First-principles data

crystal, symmetry, system, functional, remark, result, expt.
orthorhombic RbSe, "Immm, no. 71", -, BLYP, -, calculated minimum direct band gap 1.221 eV, -
tetragonal ScPt2Zn, "I4/mmm, no. 139", -0.75% uniaxial strain along [100], r2SCAN, without LO-TO splitting, highest-frequency Γ mode without LO–TO splitting 271 cm⁻¹, -
orthorhombic cobalt sulfarsenide (CoAsS), "Pmn21, no. 31", +2.4% shear strain between [010] and [001], r2SCAN, without LO-TO splitting, highest-frequency Γ mode without LO–TO splitting 394 cm⁻¹, -
tetragonal Ir5Al4Ge, "P4/mmm, no. 123", -1% uniaxial strain along [110], r2SCAN, -, lowest ω_opt(Γ) (< 0 if imaginary) 27.69 cm⁻¹, -
orthorhombic In5GaP6, "C222, no. 21", -, r2SCAN+D3(BJ), -, calculated minimum direct band gap 1.238 eV, -
WPd3, I4/mmm, at 2.5 GPa, r2SCAN+D3(BJ)-ATM, -, volume per atom 14.5 Å³ per atom, -
Au3Si, Cmmm, -, BEEF-vdW, doubtful: it relaxed to a cell whose proportions differ from the given one's by over 8%, DOS near E_F (about ±0.2 eV) 0.429 states/eV per atom; mean magnitude of the group velocity on the Fermi surface 7.734 10⁵ m/s, -
Ca5Se4Te, I4/m, -2% biaxial strain in the (001) plane, r2SCAN, -, a-axis lattice constant 9.334 angstrom; c-axis length 6.085 angstrom; ρ_calc 4.033 g/cm^3; average distance from each atom to its closest neighbor 2.897 angstrom; shortest Te–neighbor distance in the first coordination shell 3.043 angstrom; maximum first-shell Te–neighbour separation r_max 3.057 angstrom, -
MnFeAl2, P4/mmm, -1% biaxial strain in the (100) plane, LDA (VWN), -, net magnetization 0.59 μ_B/atom, "unstrained MnFeAl2 (alloy, Pm-3m): saturation moment per atom = 0.44 μB (2 K, SQUID)"
MoTe2, P-6m2, +2% biaxial strain in the (0001) plane, HSE06, -, calculated minimum direct band gap 1.369 eV, "MoTe2 (P63/mmc): smallest direct gap = 1.06 eV (roughly, as the A exciton's energy, at an unstated temperature, by spectroscopic ellipsometry, on exfoliated multilayer flakes)"
trigonal HfZrSnC, "P-3m1, no. 164", -, PBEsol, -, DOS near E_F (about ±0.2 eV) 0.377 states/eV per atom; arithmetic mean of the Voigt and Reuss shear moduli 93.91 GPa; isotropic Young's modulus in the Voigt–Reuss–Hill (VRH) scheme 231.5 GPa; elastic stiffness c11 254.9 GPa; elastic stiffness c12 66.25 GPa; elastic stiffness c13 99.42 GPa, -
ZnTe, F-43m, -1.2% uniaxial strain along [110], PBEsol on HSE06 bands with spin–orbit coupling, -, "directionally averaged electron mobility at 300 K 1259 cm2/V·s; electron mobility along the stress direction at 300 K 1242 cm2/V·s; mean electron mobility transverse to the applied stress at 300 K 1267 cm2/V·s; μ_h (300 K, directional average) 181.7 cm2/V·s; hole mobility parallel to the applied stress at 300 K 273.7 cm2/V·s; average hole mobility perpendicular to the stress at 300 K 135.7 cm2/V·s", "unstrained ZnTe (F-43m): electron mobility = 0.033 m²/(V s) (298 K); unstrained ZnTe (zinc blende, F-43m): hole mobility = 100 cm²/(V s) (approximate)"
tetragonal mercurous bromide (HgBr), "I4/mmm, no. 139", -, M06-SX, -, calculated band gap 3.45 eV, -
tetragonal BaMoRuAs2, "I-4m2, no. 119", -, r2SCAN, -, DOS near E_F (about ±0.2 eV) 0.884 states/eV per atom; unscreened plasma energy averaged over polarisation directions 2.789 eV; ab-plane unscreened plasma frequency 3.352 eV; free-carrier plasma energy in the c direction 0.926 eV; ρ_0λ averaged over transport directions 17.55 10⁻¹⁶ Ω m²; basal-plane ρλ 12.39 10⁻¹⁶ Ω m², -
tetragonal Ca3AsClBr2, "P4/mmm, no. 123", -, TM, -, volume per atom 28.3 Å³ per atom, -
Mg2SeTe, I-42d, -1.2% biaxial strain in the (001) plane, PBEsol, -, calculated minimum direct band gap 2.324 eV, -